DFT results

When F_O (4-fold site) in Sc2ZnGeO6 (#146) (4.17% F) is calculated with r²SCAN0, the calculated width of the largest electronic gap close to E_F is 2.525 eV, the calculated occupied-unoccupied gap is 2.454 eV, the cell spin magnetic moment is 1 μB and the highest spin magnetic moment among all atomic sites is 0.157 μB.

Experiment gives undoped BaTiO3 (tetragonal, P4mm) a band gap of 3.2 eV. When neutral Ba_i in barium titanium oxide (BaTiO3) (#6) (30-atom cell) is calculated with PBE, the calculated width of the largest electronic gap close to E_F is 2.055 eV and the calculated occupied-unoccupied gap is 0.000 eV.

When MgCdZn2O4 (#156) is calculated with LDA, the calculated width of the largest electronic gap close to E_F is 0.228 eV and the calculated occupied-unoccupied gap is 0.228 eV.

We ran PBE+rVV10L on Al_Si (site 4 of 6) in ordered Ge0.4Si0.6 (#8) (1 in 18) and found that its calculated width of the largest electronic gap close to E_F is 0.472 eV and its calculated occupied-unoccupied gap is 0.000 eV.

When Hg substituting for Ga in In3GaO6 (R3) (1 in 4) is calculated with LDA, the calculated width of the largest electronic gap close to E_F is 0.673 eV and the calculated occupied-unoccupied gap is 0.000 eV.

When neutral V_Ba (site 2 of 2) in Ba3P4 (#9) (28-atom cell) is calculated with r2SCAN, the calculated width of the largest electronic gap close to E_F is 0.556 eV and the calculated occupied-unoccupied gap is 0.000 eV.

We ran HSE06@PBE on W2Mo2SSe7 (#156) and found that its calculated width of the largest electronic gap close to E_F is 1.248 eV and its calculated occupied-unoccupied gap is 1.248 eV.

We ran HSE06@PBE on Ba3AlAs3 (Cmce) and found that its calculated width of the largest electronic gap close to E_F is 1.196 eV and its calculated occupied-unoccupied gap is 1.196 eV.

We ran PBEsol on In substituting for Si (site 1 of 2) in HfZrSi2O8 (I-4) (1 in 4) and found that its calculated width of the largest electronic gap close to E_F is 4.045 eV and its calculated occupied-unoccupied gap is 0.000 eV.

Measurements on undoped CuAl0.5Ga0.5O2 (alloy, R-3m) find a band gap of 2.84 eV (optical absorption). We ran r2SCAN on Cd_Al in Cu2GaAlO4 (#12) (under +2.4% of biaxial strain in the (10-10) plane, 1 in 4) and found that its calculated width of the largest electronic gap close to E_F is 1.157 eV and its calculated occupied-unoccupied gap is 0.000 eV.

When Na2WO4 (Fd-3m) is calculated with PBE, the calculated width of the largest electronic gap close to E_F is 4.925 eV and the calculated occupied-unoccupied gap is 4.925 eV.

Experiment gives undoped Al2SiO5 (kyanite, P-1) a band gap of 9.4 eV (300 K, normal-incidence specular reflectance). When neutral V_O (site 3 of 10) in kyanite (Al2SiO5) (#2) (32-atom cell) is calculated with r²SCAN+rVV10, the calculated width of the largest electronic gap close to E_F is 4.674 eV and the calculated occupied-unoccupied gap is 4.674 eV.